A (0001)-oriented surface of Y2Pt6Si in R-3m (d_slab = 11.5 Å) was studied in DFT-HSE06, where its computed band gap equals 0.00 eV.
Within DFT (LDA), the (100) surface of Pd3Se2 in Cmcm (5.4 Å film) is found to have a computed band gap of 0.00 eV.
Within HSE06+D3(BJ), a sheet of VSnS4 in P2/c (2 layers) is found to have a computed band gap of 1.27 eV.
A (100)-oriented surface of SnGeSSe in Pmmn (d_slab = 6.0 Å) was studied in DFT-PBEsol, where its computed band gap equals 0.00 eV.
Within DFT-PBEsol, a thin (110)-oriented layer of LaYAgCu (approx. thickness 8 Å, Au instead of the outermost Ag) is found to have a computed band gap of 0.00 eV.
Within DFT-r2SCAN, Fe2C in Pbcm is found to have a computed band gap of 0.00 eV.
Ga2Al2Te5Se in P1 was studied in GW (G0W0 from HSE06), where its computed band gap equals 1.87 eV.
Within DFT-HSE06, KNa2AsO4 in I-42m is found to have a computed band gap of 5.50 eV.
Within DFT-PBEsol, Na6LaLuAs4 in C2/m is found to have a computed band gap of 0.83 eV.
ZnO2 in Pa-3 was studied in TASK, where its computed band gap equals 3.45 eV. In experiments on ZnO2 (Pa-3), the band gap is 4.6 eV (nanostructure, optical absorption).
Within DFT-HSE06, Mg3La4Ge in P4/mmm is found to have a computed band gap of 0.00 eV.
A (11-20)-oriented surface of InGa2AlO6 in R-3 (d_slab = 5.2 Å) was studied in DFT-HSE06, where its computed band gap equals 3.71 eV.
Within HISS+SOC, Nb10CuRh in C2/m is found to have a computed band gap of 0.00 eV.
Ca2LaZn2Ga2 in R-3m was studied in DFT-HSE06, where its computed band gap equals 0.00 eV.
Within HISS, a (100)-oriented surface of Pd8SbSe2 in C2/m (d_slab = 13.9 Å) is found to have a computed band gap of 0.00 eV.
Mg5Se3STe in Cm was studied in DFT-HSE06, where its computed band gap equals 2.37 eV.
A (001)-oriented surface of MgB2C2 in Pnnm (d_slab = 6.9 Å) was studied in DFT-HSE06, where its computed band gap equals 1.91 eV.
Within DFT (LDA), a (110)-oriented surface of Ba5Ga in P4/mmm (d_slab = 11.7 Å) is found to have a computed band gap of 0.00 eV.
A (10-10)-oriented surface of Zr6GeSb2 in P-62m (d_slab = 6.5 Å) was studied in BEEF-vdW, where its computed band gap equals 0.00 eV.
Within HSE06+D3(BJ), a freestanding sheet of Ta2Mo3S5Se5 in Cm (2L) is found to have a computed band gap of 0.00 eV.
Within DFT-HSE06, a (110)-oriented surface of Ta2WMn in Fm-3m (d_slab = 6.6 Å) is found to have a computed band gap of 0.00 eV.
Within DFT-HSE06, Rb3SF in Pm-3m is found to have a computed band gap of 3.01 eV.
Within HISS, the (100) surface of PtGaSi in P4/nmm (10.2 Å film) is found to have a computed band gap of 0.00 eV.
Within HSE06+D3, a freestanding sheet of Bi2Sb2S3Te3 in P2/m (2L) is found to have a computed band gap of 0.49 eV.
Within HSE06+D3, a freestanding sheet of Cd2SnBr6 in C2/m (layer number N = 1) is found to have a computed band gap of 3.59 eV.
Within DFT-r2SCAN, a thin (010)-oriented layer of Ba3Au4 (film thickness ~12 Å) is found to have a computed band gap of 0.00 eV.
Within DFT-HSE06, Ti2PtCuAl2 in P-6m2 is found to have a computed band gap of 0.00 eV.
Within DFT-HSE06, NaLi3Ti4Ir4Sn4 in P-43m is found to have a computed band gap of 1.80 eV.
Within DFT-PBEsol, Ag2AuIn in Imm2 is found to have a computed band gap of 0.00 eV.
Within DFT (LDA), a (110)-oriented surface of AlNbO4 in I41md (d_slab = 9.1 Å) is found to have a computed band gap of 2.52 eV.
Within DFT-HSE06, RbAg3Se2 in C2/m is found to have a computed band gap of 0.88 eV.
A (110)-oriented surface of Sc4HfRu in P4/mmm (d_slab = 4.5 Å) was studied in DFT-HSE06, where its computed band gap equals 0.00 eV.